Simulation summary

compound  symmetry  system  method  remark  result  measured
tetragonal Ca2BN2H  P4/nmm, #129  -  DFT-r2SCAN  -  optical dielectric constant calculated with r2SCAN 4.16  -
Rb2BeSiO4  F-43m  -  DFT-r2SCAN  -  G-modulus 65 GPa; modulus of elasticity 163 GPa  -
monoclinic In7As5Te3  Cc, #9  -  r2SCAN+rVV10  -  ρ_calc 5.64 g/cm3; formation energy ΔE_cp relative to the most competing phases 4 meV per atom; E_coh 3.13 eV per atom  -
hexagonal Ni18SiSb17  P-62m, #189  -  DFT-r2SCAN  -  atomic volume 16.9 A^3/atom  -
trigonal Zr16Al4C13S7  P3m1, #156  -  DFT-r2SCAN  -  ρ_calc 5.48 g/cm3; formation energy ΔE_cp relative to the most competing phases 35 meV per atom; E_coh 6.83 eV per atom; N(E_F) 0.23 per eV per atom  -
Mg6Cu16Si7-type Ta6Ni16Ge7  -  (100)-oriented surface, spin-restricted  DFT-r2SCAN  -  workfunction 4.95 eV  -
hexagonal Lu2ZrN3 (lutetium zirconium nitride)  P6_3/mmc, #194  -  DFT-r2SCAN  -  bulk elastic modulus 209 GPa  -
cubic hafnium tungstate (HfW2O8)  P2_13, #198  -  DFT-r2SCAN  -  bulk elastic modulus 102 GPa  bulk modulus 69 GPa (α, 298 K)
PdHg2  P4/mmm  -  DFT-r2SCAN  -  atomic volume 22.3 A^3/atom  -
monoclinic Ca2Bi2O7 (calcium bismuth oxide)  C2/c, #15  -  DFT-r2SCAN  -  ρ_calc 6.54 g/cm3; formation energy ΔE_cp relative to the most competing phases -23 meV per atom; E_coh 4.47 eV per atom  -
monoclinic LaSb3S6  P2_1/c, #14  -  DFT-r2SCAN  -  ρ_calc 4.50 g/cm3; formation energy ΔE_cp relative to the most competing phases 14 meV per atom; E_coh 3.76 eV per atom  -
cubic TiMoTc2 intermetallic  Fm-3m, #225  -  DFT-r2SCAN  -  average formation energy E_f for a vacancy set 2.83 eV  -
orthorhombic Gd2TiO5  -  -  HSE06 (on a learned potential's structures, which DFT didn't relax again where its forces were small, with any size correction from that potential's own relaxations, and in HSE06's lattice)  -  HSE06-calculated migration energy E_m of Cu_i along the easiest route 0.17 eV  -
Ga2MoO6  P42/mnm  -  derived from HSE06, and from the study of doping limits (r2SCAN, against HSE06's band edges)  -  doping-limit window width 0.62 eV  -
orthorhombic LaNb3O9 (lanthanum niobium oxide)  Pna2_1, #33  -  HSEsol  -  atomic volume 11.8 A^3/atom  -
tetragonal La5Si4 (lanthanum silicide)  P4_12_12, #92  -  DFT-r2SCAN  -  G-modulus 29 GPa; modulus of elasticity 75 GPa  -
tetragonal Ca2Zn2ThSi3O12  I4_1/acd, #142  -  a hybrid's calculation of manganese's light (HSE06 ΔSCF on r2SCAN+U's structure, scaled to measurement)  -  emission energy E_em of Mn²⁺ 1.6 eV  -
orthorhombic CsCu2VS4 (cesium copper vanadium sulfide)  P222_1, #17  -  DFT-HSE06  -  calculated band gap 2.02 eV  -
monoclinic Cd15PbGe8Si8P32  P2, #3  -  r2SCANh  with spin-orbit coupling  formation energy ΔE_cp relative to the most competing phases 21 meV per atom  -
tetragonal MgMo2Si2 (magnesium molybdenum silicide)  P4/mbm, #127  (211)-oriented surface  DFT-r2SCAN  -  surface energy γ 2.12 J m⁻²  -
NaPb12MoS14  R-3  -  DFT-HSE06  -  calculated band gap 1.00 eV  -
Ag3Ru2Sb(SO4)6  C2  -  r2SCAN+U  -  ρ_calc 4.25 g/cm3; formation energy ΔE_cp relative to the most competing phases -20 meV per atom  -
NaNb3Mo2O14  R32  -  DFT-HSE06  -  atomic volume 16.2 A^3/atom  -
monoclinic Pb2BeSi2O7  C2/c, #15  -  DFT-HSE06  -  calculated band gap 4.51 eV  -
orthorhombic Li3BiMg2O6 (lithium bismuth magnesium oxide)  Fddd, #70  (010)-oriented surface  band alignment in G0W0 (on r2SCAN's bands)  -  G0W0 ionization potential 7.58 eV; electron affinity χ of the lowest-energy surface from G_0W_0 2.82 eV  -
C15 CaAl2  -  -  DFT-r2SCAN  -  calculated band gap 0.00 eV  -
rhombohedral Lu2C (lutetium carbide)  R-3m, #166  -  r2SCAN+D4  -  E_exf per unit area 142.5 meV/Å²; exfoliation energy E_exf (dispersion term omitted) 134.40 meV/Å²  -
orthorhombic NiPt2AgAu intermetallic  Cmmm, #65  (010)-oriented surface, slab: large  learned potential, on a structure that it relaxed and DFT didn't  -  MLIP adsorption energy of O (MLIP-relaxed structure, no DFT relaxation) 2.71 eV; E_ads of OOH (MLIP energy and geometry, no DFT relaxation) 4.44 eV; MLIP adsorption energy of O relative to that of OOH (MLIP-relaxed structure, no DFT relaxation) -1.73 eV  -
tetragonal Cs2Ba4CuZn4Ge4Si25  I-4, #82  -  r2SCAN, harmonic  -  lowest zone-centre optical mode frequency calculated with r2SCAN (negative if imaginary) 44 cm^-1; highest Γ-point phonon frequency without LO-TO splitting (r2SCAN) 426 cm^-1; softest cell-doubling zone-boundary phonon in r2SCAN (imaginary frequencies given as negative) 42 cm^-1; r²SCAN minimum phonon frequency (negative if imaginary, otherwise set to 0) 0 cm^-1; upper limit of the r2SCAN phonon spectrum 427 cm^-1; mean vibrational frequency from the r²SCAN functional 229 cm^-1  -
SrTiV2O8  C2/c  no spin  DFT-r2SCAN  -  atomic volume 14.3 A^3/atom  -
orthorhombic Fe4Ir3Al intermetallic  Pmmm, #47  -  DFT-r2SCAN  -  ρ_calc 13.08 g/cm3; formation energy ΔE_cp relative to the most competing phases 14 meV per atom; E_coh 5.84 eV per atom; N(E_F) 0.22 per eV per atom  -
monoclinic WRe3ON7H4  Pm, #6  -  r2SCAN+rVV10  -  ρ_calc 9.83 g/cm3; formation energy ΔE_cp relative to the most competing phases 1 meV per atom; E_coh 5.35 eV per atom  -